Computed values

Calculations on LiGaGeSe4 [I-4] with HSEsol yield a net magnetic moment μ of 0.00 Bohr magnetons per atom.
Calculations on BaAgZnO3 [P4/nmm] with r2SCAN meta-GGA (remark: the magnetic order is undecided) yield a net magnetic moment μ of 0.18 Bohr magnetons per atom.
With r2SCAN meta-GGA, we obtain for monoclinic RuAu2O5 [P2_1/c] a net magnetic moment μ of 0.00 Bohr magnetons per atom.
With r2SCAN+U, we obtain for the (21-30) surface of FeIn2AlO6 [P-6m2] a surface energy per unit area of 1.39 J m-2.
With r2SCAN meta-GGA, we obtain for monoclinic Zr2AlMn2YN6 [Cm] a max. atomic moment of 3.63 μ_B, a J_s of 0.00 T and an energy of the lowest non-ferromagnetic order relative to the ferromagnetic state of -205.6 meV per magnetic atom.
Calculations on triclinic MoCuO3 [P-1] with r2SCAN meta-GGA yield a ΔE_f of -1.57 eV/atom.
With r2SCAN meta-GGA, we obtain for tetragonal yttrium niobate [I4_1/amd] a rigidity modulus of 44 GPa and a Young's modulus (Y) of 120 GPa.
Calculations on triclinic Fe17ZnMg6O31N [P1] with HSE06 hybrid DFT yield a computed band gap E_g of 2.70 eV.
With r2SCAN meta-GGA, we obtain for orthorhombic BeZn4O5 [Pna2_1] a ΔE_f of -1.88 eV/atom.
With r2SCAN meta-GGA, we obtain for triclinic RuPtCu2O5 [P-1] a net magnetic moment μ of 0.01 Bohr magnetons per atom.
With r2SCAN meta-GGA, we obtain for K3Ti4(CN2)8 [P-3m1] (remark: the magnetic order is undecided) a net magnetic moment μ of 0.10 Bohr magnetons per atom.
Calculations on rhombohedral dysprosium chromite [R3c] with r2SCAN+U yield a ΔE_f of -3.20 eV/atom.
With r2SCAN meta-GGA, we obtain for rhombohedral Mn4TiHf [R3m] a net magnetic moment μ of 0.67 Bohr magnetons per atom.
Calculations on monoclinic TeS7 [P2_1/c] with r2SCAN+rVV10 yield a rigidity modulus of 4 GPa and a Young's modulus (Y) of 11 GPa.
With r2SCAN meta-GGA, we obtain for monoclinic Nb3K2SbO11 [C2] a D_calc of 5.11 g cm⁻³ and an E_coh per atom of 5.76 eV/atom.
With r2SCAN+U, we obtain for monoclinic NiRuO4H [Pm] a net magnetic moment μ of 0.14 Bohr magnetons per atom.
Calculations on orthorhombic V3Ti2P5 [Pmma] with r2SCAN+rVV10 yield a D_calc of 4.57 g cm⁻³, a signed distance to the hull of all other phases (positive above) of 28 meV per atom, an E_coh per atom of 5.30 eV/atom and a N(E_F) of 0.51 per eV per atom.
Experiment gives BiCu2O6P (Pnma) a volume of 11.86 Å³/atom (diffraction). With r2SCAN+U, we obtain for orthorhombic BiCu2O6P [Pnma] a mean atomic volume of 11.9 Å3/atom.
Calculations on cubic V2SiO4 [Fd-3m] with r2SCAN+U yield a rigidity modulus of 109 GPa and a Young's modulus (Y) of 277 GPa.
In experiments on Bi2SrO4 (C2/m), the density is 7.392 g/cm³ (from XRD lattice parameters). Calculations on monoclinic Bi2SrO4 [C2] with optB86b-vdW yield a D_calc of 7.27 g cm⁻³.
With r2SCAN meta-GGA, we obtain for monoclinic W3Pa2Si4 [P2_1/c] a net magnetic moment μ of 0.00 Bohr magnetons per atom.
With r2SCAN+U, we obtain for Cu2CoScO5 [Pna21] a mean atomic volume of 10.2 Å3/atom.
Calculations on hexagonal Al3B [P-6m2] with r2SCAN meta-GGA yield a ΔE_f of 0.00 eV/atom.
With r2SCAN meta-GGA, we obtain for cubic FeTi7C6N2 [Fm-3m] a ΔE_f of -1.01 eV/atom.